PBEsol run on Be₂AgGaSe₄ (I-42m) (remark: without LO-TO splitting) finished: ω_max(Γ) = 485 cm-1
PET-OMAD-S (machine-learned potential) run on Ge₃Sn₆C (R3m), under 1.5 GPa (remark: without LO-TO splitting) finished: ω_max(Γ) = 524 cm-1
PBEsol+D3(BJ) run on In₂Ga₂S₃Se (P3m1) (remark: without LO-TO splitting) finished: ω_max(Γ) = 336 cm-1
BEEF-vdW run on In3AlAs3Sb (Pmm2), at 2 GPa (remark: without LO-TO splitting) finished: ω_max(Γ) = 332 cm-1
HSE03 run on MgTi5 (P-6m2), at 5 GPa (remark: without LO-TO splitting) finished: ω_max(Γ) = 305 cm-1
PET-OMAD-S (machine-learned potential) run on ordered Ga₀.₅Al₀.₅Sb (R3m) (remark: without LO-TO splitting) finished: ω_max(Γ) = 315 cm-1
r2SCAN+D3(BJ) run on Hf₃Se₄Te₂ (C2/m), -4.5% biaxial strain parallel to (100) (remark: without LO-TO splitting) finished: ω_max(Γ) = 223 cm-1
HSE06 run on Rb₂MoCl₄Br₂ (I4/mmm) (remark: without LO-TO splitting) finished: ω_max(Γ) = 331 cm-1
PET-MAD-S 1.6 (machine-learned potential) run on Zn₂Cu (P4/nmm), constrained to the Ag₂Cu lattice (remark: without LO-TO splitting) finished: ω_max(Γ) = 170 cm-1
PBEsol run on monoclinic Cu₂GeS₃ (Cc), +0.5% biaxial strain parallel to (010) (remark: without LO-TO splitting) finished: ω_max(Γ) = 385 cm-1
PBEsol run on Al₂NP (Pmn2₁), under 3 GPa (remark: without LO-TO splitting) finished: ω_max(Γ) = 637 cm-1
PBEsol run on AlSb (P6₃/mmc), +1% biaxial strain parallel to (0001) (remark: without LO-TO splitting) finished: ω_max(Γ) = 295 cm-1 [observed: unstrained AlSb (F-43m): highest zone-centre phonon 319 cm⁻¹ (infrared reststrahlen reflectivity)]
PBEsol run on KTlI₂ (R3m) (remark: without LO-TO splitting) finished: ω_max(Γ) = 110 cm-1
HSE06 run on L12 CrPt₃ (Pm-3m), under biaxial strain of +2.25% in the (110) plane, other dimensions fixed (remark: without LO-TO splitting) finished: ω_max(Γ) = 202 cm-1
HSE06 run on MgPb₂SnSe₄ (C2/m), under 3 GPa (remark: without LO-TO splitting) finished: ω_max(Γ) = 213 cm-1
LDA run on ZnTl₂SnAs₄ (I-42m) (remark: without LO-TO splitting) finished: ω_max(Γ) = 228 cm-1
PBEsol run on InScAl3Sb5 (Imm2) (remark: without LO-TO splitting) finished: ω_max(Γ) = 320 cm-1
r²SCAN run on Ni₅Pb (R32), constrained to the Pd₅Pb lattice (remark: doubtful; without LO-TO splitting) finished: ω_max(Γ) = 177 cm-1
EAM (force field) run on TaPdCu₄ (F-43m) (remark: without LO-TO splitting) finished: ω_max(Γ) = 390 cm-1
r²SCAN run on Cs₃AgO₂ (Ibam) (remark: without LO-TO splitting) finished: ω_max(Γ) = 440 cm-1
rVV10 run on TiPt₂Se₆ (P-3m1), under 8 GPa (remark: without LO-TO splitting) finished: ω_max(Γ) = 295 cm-1
PBEsol run on ZnSiBi₂ (I-42d) (remark: without LO-TO splitting) finished: ω_max(Γ) = 301 cm-1
PBEsol run on AlBP2 (R3m), at 6 GPa (remark: without LO-TO splitting) finished: ω_max(Γ) = 735 cm-1
SevenNet-0 (machine-learned potential) run on PtLiAgSb (F-43m), constrained to the PtPdAgSb lattice (remark: without LO-TO splitting) finished: ω_max(Γ) = 268 cm-1
PET-OMat-S (machine-learned potential) run on ordered MoGe₀.₅Sn₀.₅ (R-3m) (remark: without LO-TO splitting) finished: ω_max(Γ) = 311 cm-1
LDA run on CsI (Fm-3m) (remark: without LO-TO splitting) finished: ω_max(Γ) = 72 cm-1 [observed: CsI (Pm-3m): highest zone-centre phonon 63.71 cm⁻¹ (measured phonon dispersion)]
PBEsol run on Li₂GeTe₃ (Imm2) (remark: without LO-TO splitting) finished: ω_max(Γ) = 340 cm-1
PBEsol run on Ba3O2S (P-3m1) (remark: without LO-TO splitting) finished: ω_max(Γ) = 348 cm-1
rVV10 run on 1T-NbSe₂, +1.8% shear, axes [11-20] and [0001] (remark: without LO-TO splitting) finished: ω_max(Γ) = 289 cm-1
r²SCAN run on Cs₂AuH₅ (I4mm) (remark: without LO-TO splitting) finished: ω_max(Γ) = 2076 cm-1
HSE06 run on chalcopyrite ZnSiN₂, +1% biaxial strain parallel to (110) (remark: without LO-TO splitting) finished: ω_max(Γ) = 890 cm-1
HISS run on Hf₂GaSb₃ (P-4m2), under 3 GPa (remark: without LO-TO splitting) finished: ω_max(Γ) = 212 cm-1